How well do first-principles methods describe galena (PbS)?

Lattice constant a. Calculations give 5.845 Å with DFT-LDA. Experiment gives 5.93 Å (single crystal, 300 K).

Formation energy. Calculations give -0.617 eV/atom with DFT-LDA. Experiment gives -100.42 kJ/mol, or -0.52039 eV/atom (formation enthalpy, 298.15 K), -98.6 kJ/mol, or -0.511 eV/atom (formation enthalpy, 298 K) and -24 kcal/mol, or -0.52 eV/atom (formation enthalpy, galena, 298 K).

Band gap. Calculations give 0.22 eV with DFT (PBE), 0.43 eV with r2SCAN meta-GGA, 0.18 eV with DFT (PBEsol), 0.49 eV with GW (G0W0@PBE), 0.77 eV with GLLB-SC, 0.50 eV with HSE06@PBE and 0.61 eV with HSE06 hybrid DFT. In the lab it is 0.41 eV (bulk) and 0.4 eV (galena).

Direct gap. Calculations give 0.43 eV with r2SCAN meta-GGA, 0.77 eV with GLLB-SC, 0.22 eV with DFT (PBE), 0.50 eV with HSE06@PBE, 0.49 eV with GW (G0W0@PBE), 0.18 eV with DFT (PBEsol) and 0.61 eV with HSE06 hybrid DFT. In the lab it is 0.41 eV (smallest direct gap, rocksalt, 300 K, direct).

Density. Calculations give 7.958 g/cm³ with DFT-LDA. Measurements give 7.5973 g/cm³ (cubic) and 7.5 g/cm³ (cubic).

Volume. Calculations give 25.74 Å³/atom with PET-OMAD-S (machine-learned potential), 26.65 Å³/atom with r2SCAN meta-GGA, 26.79 Å³/atom with PET-MAD-S 1.6 (machine-learned potential), 27.08 Å³/atom with DFT (PBE), 24.96 Å³/atom with DFT-LDA and 25.61 Å³/atom with DFT (PBEsol). Measurements give 25.86 Å³/atom (120 K, diffraction), 25.91 Å³/atom (150 K, diffraction) and 26.06 Å³/atom (250 K, diffraction).